Formula & Space group & Functional & Remark & Theoretical band gap [eV] & experiment \\
\hline
ScV3O9 & C2/c & DFT (r2SCAN) & - & 2.97 & - \\
CdSeO$_3$ & Pnma & DFT (r2SCAN) & - & 3.79 & - \\
NiHf$_2$S$_4$ & Cm & DFT (r2SCAN) & - & 0.29 & - \\
RbBiO2 & C2/c & DFT (r2SCAN) & - & 2.44 & - \\
Sr2YNbO6 & Pn-3 & DFT (r2SCAN) & - & 3.75 & Sr2YNbO6 (P21/c): band gap = 3.9 eV (powder, diffuse reflectance) \\
Ca$_2$BN$_2$Cl & Pnma & DFT (r2SCAN) & - & 3.89 & band gap = 3.99 eV (powder, diffuse reflectance) \\
LaCrOS2 & Pnma & DFT (r2SCAN) & - & 1.46 & - \\
YAuGeS3 & Pnma & DFT (r2SCAN) & - & 0.37 & - \\
NaCl-type DyAs & - & DFT (r2SCAN) & 4f levels left out & 0.00 & - \\
SrTb$_2$O$_4$ & Pnma & DFT (r2SCAN) & 4f levels left out & 4.17 & - \\
Cu$_2$HgSnSe$_4$ & Pmn2$_1$ & r²SCAN+rVV10 & - & 0.00 & Cu2HgSnSe4 (tetragonal, I-42m): band gap = 0.17 eV \\
tavorite LiFe(SO$_4$)F & P$\bar{1}$ & r²SCAN+U & - & 3.40 & - \\
Pd$_3$S$_8$ & R$\bar{3}$ & DFT (r2SCAN) & - & 0.00 & - \\
DyTaO4 & C2/c & DFT (r2SCAN) & 4f levels left out & 4.66 & - \\
Cu$_2$ZnSnS$_4$ & P$\bar{4}$2c & DFT (r2SCAN) & - & 0.45 & - \\
LaTaO4 & P2/c & DFT (r2SCAN) & - & 4.44 & - \\
Ba3Si2P4 & C2/c & r²SCAN+rVV10 & - & 0.84 & - \\
LiLa$_2$OsO$_6$ & P2$_1$/c & DFT (r2SCAN) & - & 1.18 & - \\
Na$_3$Ni(CO$_3$)(PO$_4$) & P2$_1$/m & r²SCAN+U & - & 4.31 & - \\
goethite (FeO(OH)) & - & r²SCAN+U & - & 2.31 & - \\
Ti6C3N2 & C2/m & DFT (r2SCAN) & - & 0.00 & - \\
Ba$_3$YB$_9$O$_{18}$ & P6$_3$/m & DFT (r2SCAN) & - & 5.99 & - \\
BaSrAg$_2$As$_2$ & P$\bar{3}$m1 & r²SCAN+rVV10 & - & 0.28 & - \\
Ba$_6$PtRu$_2$O$_{12}$Cl$_2$ & P$\bar{3}$m1 & DFT (r2SCAN) & - & 1.39 & - \\
2H delafossite CuGaO$_2$ & - & DFT (r2SCAN) & - & 1.31 & CuGaO2 (phase not stated): optical gap = 3.6 eV (direct absorption edge, at F and L points) \\
SrGeSe2 & Pmc21 & r²SCAN+rVV10 & - & 0.95 & - \\
r-BS & R-3m & r²SCAN+rVV10 & - & 2.22 & optical gap = 3.1 eV (rhombohedral (r-BS), powder, absorption onset at 400 nm, p-type, UV-vis absorption) \\
BaCO3 & R3m & DFT (r2SCAN) & - & 5.21 & - \\
BaCaSbF7 & P21/c & DFT (r2SCAN) & - & 5.01 & - \\
GaCrSe3 & Pnma & DFT (r2SCAN) & - & 1.42 & - \\
Sc$_5$As$_4$S & Immm & DFT (r2SCAN) & - & 0.00 & - \\
Sc$_3$RuC$_4$ & C2/m & DFT (r2SCAN) & - & 0.00 & - \\